DFT results

PBEsol run on Ba₂Bi₂S₅ (space group #12) (remark: without LO-TO splitting) finished: highest phonon wavenumber at q = 0 (without LO–TO splitting) = 263 cm-1
r2SCAN+SOC run on Nb₃Al₂(100) slab (space group #127), 17.4 Å slab finished: calculated band gap E_g = 0.00 eV
LDA run on CaMgSbI, bismuth substituting for calcium in a sheet, 1 of 8 replaced (remark: doubtful) finished: work function Φ = 4.39 eV
HSE06 run on MgAgSn (space group #139), neutral vacant tin site, 30-atom host supercell finished: mean density of states in a window of roughly ±0.4 eV centred on E_F = 0.327 states/eV per atom
HSE06 run on Mg₂RuH₄ (space group #63), manganese substituting for ruthenium, 1 of 8 replaced finished: ΔE_sub = 2.89 eV
vdW-DF-C09 run on Zr₂PdZn₂ (space group #127) (remark: doubtful: it includes the strain energy of another functional's geometry) finished: E_f = -0.40 eV/atom
DD-PBE0 run on epsilon-indium monoselenide, silver substituting for indium (site 1 of 2), 1 of 16 replaced (remark: doubtful) finished: calculated largest energy gap near the Fermi level = 0.457 eV; vs measured: undoped InSe (P-6m2): band gap = 1.31 eV (4 K, near-band-edge photoluminescence peak)
PBEsol run on Fe₃Ge₂(10-11) slab (space group #166), 12.5 Å slab finished: calculated band gap E_g = 0.00 eV
HSE06 run on LaV₆Sn₆ (space group #191) finished: mean density of states in a window of roughly ±0.4 eV centred on E_F = 0.378 states/eV per atom
HSE06 run on Zr2TaGe6 (space group C222), (001) surface, 20.8 Å film (remark: doubtful: it includes the strain energy of another functional's geometry) finished: surface energy γ = 1.68 J/m2
PBEsol run on chalcopyrite cadmium silicon arsenide finished: volume per atom = 23.8 Å^3/atom
PBEsol run on V₈W(100) slab (space group #139), 8.9 Å slab finished: surface energy γ = 2.83 J/m2
HSE06 run on Cu₂SnBr₆, neutral copper antisite on the tin site in a sheet, 36-atom host supercell (remark: doubtful) finished: calculated largest energy gap near the Fermi level = 0.573 eV
r2SCAN run on TiCo₆Sn₆(10-11) slab (space group #191), 4.0 Å slab (remark: doubtful) finished: work function Φ = 4.53 eV
PBEsol+D3(BJ) run on alpha-PbO2-type germanium dioxide (space group #60), selenium substituting for germanium, 1 of 8 replaced finished: calculated largest energy gap near the Fermi level = 2.045 eV, calculated highest occupied to lowest unoccupied eigenvalue gap = 2.045 eV; vs measured: undoped GeO2 (amorphous): optical gap = 5.63 eV
r2SCAN run on perovskite zinc metagermanate (space group #62), gallium substituting for germanium, 1 of 8 replaced finished: a-axis lattice constant = 5.091 Å, b = 7.350 Å, lattice constant c = 4.984 Å, average of the 6 shortest interatomic distances from the doping site = 1.970 Å, ΔV_atom/V_atom = 0.678 %
HSE12s run on Co₂ZrSi₂ (space group #139), sodium substituting for zirconium, 1 of 5 replaced finished: mean density of states in a window of roughly ±0.4 eV centred on E_F = 0.267 states/eV per atom
DSH run on Ba2Zr3O8 (space group C2/m) finished: calculated band gap E_g = 6.83 eV
SevenNet-l3i5 (machine-learned potential) run on RuCo₂Ni₃Al₆ (space group #10) finished: G_Hill = 59.09 GPa, aggregate Young's modulus Y (VRH) = 160.6 GPa, Poisson's ratio (Hill) = 0.359
PET-OMat-S (machine-learned potential) run on SrMnF6 (space group R-3m) finished: bulk elastic modulus = 54 GPa
PBEsol run on TiCoAl₂(11-20) slab (space group #160), 5.7 Å slab finished: work function Φ = 3.92 eV
HSE06 run on SrBiO₃ (space group #148) finished: a-axis lattice constant = 6.080 Å, lattice constant c = 14.59 Å, ρ = 7.352 g/cm^3, mean NN distance = 2.201 Å, minimum nearest-neighbour distance = 2.102 Å
r2SCAN+SOC run on Au₂PdSn(100) slab (space group #119), 6.1 Å slab finished: surface energy γ = 0.95 J/m2
r2SCAN run on CaMg₂Ti₂O₇ (space group #44), sodium substituting for calcium, 1 of 4 replaced finished: a-axis lattice constant = 3.929 Å, b = 16.50 Å, lattice constant c = 4.055 Å, average of the 8 shortest interatomic distances from the doping site = 2.692 Å, ΔV_atom/V_atom = -0.490 %
SevenNet-0 (machine-learned potential) run on Y₄Ru₆SiGe₉ (space group #1), long dopant–dopant distance finished: pairwise interaction energy ΔE_int (positive = repulsive) = 0.160 eV
HSE06 run on ordered Mg₀.₇₅Zn₀.₂₅O (space group #215), gallium substituting for zinc, 1 of 4 replaced (remark: doubtful: it includes the strain energy of another functional's geometry) finished: ΔE_sub = 1.01 eV
HSE06 run on TiMoSi (space group #62), neutral molybdenum antisite on the titanium site, 24-atom host supercell finished: mean density of states in a window of roughly ±0.4 eV centred on E_F = 0.429 states/eV per atom
r2SCAN run on Y₂IrRh (space group #123), platinum substituting for rhodium, 1 of 8 replaced finished: mean density of states in a window of roughly ±0.4 eV centred on E_F = 0.406 states/eV per atom
r2SCAN run on RhPtGe (space group #216), nickel substituting for rhodium, 1 of 8 replaced finished: a-axis lattice constant = 5.741 Å, average of the 4 shortest interatomic distances from the doping site = 2.483 Å, ΔV_atom/V_atom = -0.634 %
MVS run on CrAlSe₃ (space group #36), sheet, number of layers: 2 finished: total magnetic moment per atom = 0.60 μB/atom
SG4 run on NbSn4S8Se2 (space group P-3m1), Bi substituting for Sn (next to 3 S and 3 Se), 1 in 16 finished: mean density of states in a window of roughly ±0.4 eV centred on E_F = 0.221 states/eV per atom
r2SCAN-L run on Sc₄S(10-11) slab (space group #166), 11.7 Å slab (remark: doubtful: it includes the strain energy of another functional's geometry) finished: surface energy γ = 1.14 J/m2